First-principles data

We ran r2SCANh on Cu2B6S3 (I4122) and found that its cell volume per atom is 13 A^3/atom. When Li$_{2}$O$_{2}$Pb (Pmn2$_{1}$, no. 31) is calculated with r2SCAN meta-GGA, the cell volume per atom is 14 A^3/atom. We ran r2SCAN meta-GGA on Cu$_{2}$O$_{4}$TlV (P4$_{2}$/m, no. 84) and found that its cell volume per atom is 20 A^3/atom. When CrMn$_{2}$Te$_{4}$V (C2/c, no. 15) is calculated with r2SCAN meta-GGA, the cell volume per atom is 24 A^3/atom. We ran HSE06+D3 on CTe$_{2}$Th$_{2}$ (R-3m, no. 166) and found that its cell volume per atom is 27 A^3/atom. When GaGeSr (P6$_{3}$/mmc, no. 194) is calculated with r2SCAN meta-GGA, the cell volume per atom is 25 A^3/atom. When Ag$_{2}$Br$_{6}$Re (R-3, no. 148) is calculated with r2SCAN+rVV10, the cell volume per atom is 26 A^3/atom. We ran r2SCAN+rVV10 on Sr3AlSb3 (Pnma) and found that its cell volume per atom is 33 A^3/atom. When Ag$_{5}$O$_{9}$S$_{2}$ (Imm2, no. 44) is calculated with r2SCAN meta-GGA, the cell volume per atom is 14 A^3/atom. When MnTe$_{4}$Zn$_{3}$ (R3m, no. 160) is calculated with r2SCAN meta-GGA, the cell volume per atom is 29 A^3/atom. We ran DFT (PBE) on LiO$_{6}$Sr$_{2}$Tc (I4/m, no. 87) and found that its cell volume per atom is 12 A^3/atom. When Cl$_{5}$FeTl$_{2}$ (P4/mmm, no. 123) is calculated with r2SCAN+U+rVV10, the cell volume per atom is 28 A^3/atom. We ran DFT (PBE) on CaMnCuGe2 (I-4m2) and found that its cell volume per atom is 18 A^3/atom. We ran r2SCAN+rVV10 on Cs$_{2}$LiP (P6$_{3}$/mmc, no. 194) and found that its cell volume per atom is 36 A^3/atom. We ran r2SCAN+rVV10 on CsSnI3 (Cmcm) (no spin) and found that its cell volume per atom is 44 A^3/atom. Experimentally, CsSnI3 (Pnma) has a volume of 43.59 Å³/atom (300 K, diffraction). We ran r2SCAN+U on NaMnF3 (Pna21) and found that its cell volume per atom is 13 A^3/atom. As measured, NaMnF3 (Pnma) has a volume of 12.76 Å³/atom (diffraction). We ran r2SCAN meta-GGA on AgAs$_{2}$Cs$_{2}$O$_{7}$ (Cm, no. 8) and found that its cell volume per atom is 20 A^3/atom. When Cs$_{10}$Cu$_{2}$Se$_{5}$Te$_{2}$ (Cm, no. 8) is calculated with DFT (PBE), the cell volume per atom is 52 A^3/atom. We ran r2SCAN meta-GGA on kravtsovite (Ag$_{2}$PdS) and found that its cell volume per atom is 17 A^3/atom. We ran r2SCAN meta-GGA on Cu$_{2}$Te$_{3}$Zr (C2/m, no. 12) and found that its cell volume per atom is 25 A^3/atom. We ran DFT (PBE) on Fe$_{9}$Si$_{2}$Ti$_{7}$ (R-3m, no. 166) and found that its cell volume per atom is 13 A^3/atom. We ran DFT (PBE) on As$_{3}$Cs$_{2}$Zn$_{3}$ (P-62m, no. 189) and found that its cell volume per atom is 35 A^3/atom. When Ir$_{3}$LaZn$_{2}$ (P6/mmm, no. 191) is calculated with r2SCAN meta-GGA, the cell volume per atom is 17 A^3/atom. When Cl$_{3}$H$_{4}$NV (P-43m, no. 215) is calculated with r2SCAN+rVV10, the cell volume per atom is 13 A^3/atom. We ran r2SCAN meta-GGA on keatite (SiO2) (P43212) and found that its cell volume per atom is 14 A^3/atom. Experimentally, it has a volume of 13.34 Å³/atom (diffraction). We ran r2SCAN+rVV10 on Ac$_{2}$MnO$_{6}$V (R-3, no. 148) and found that its cell volume per atom is 13 A^3/atom. We ran r2SCAN+rVV10 on Ag$_{5}$O$_{4}$PTe (P4/nmm, no. 129) and found that its cell volume per atom is 16 A^3/atom. When Be$_{14}$Cu$_{3}$Zr$_{2}$ (R32, no. 155) is calculated with r2SCAN meta-GGA, the cell volume per atom is 10 A^3/atom. We ran r2SCAN+rVV10 on BiFPo (P-3m1, no. 164) and found that its cell volume per atom is 27 A^3/atom. We ran r2SCAN meta-GGA on SmPd6In (Fm-3m) and found that its cell volume per atom is 17 A^3/atom. We ran r2SCAN meta-GGA on MgBe2H6 (I-42d) and found that its cell volume per atom is 10 A^3/atom. We ran r2SCAN+rVV10 on AgGeLi$_{3}$ (P6$_{3}$mc, no. 186) and found that its cell volume per atom is 16 A^3/atom.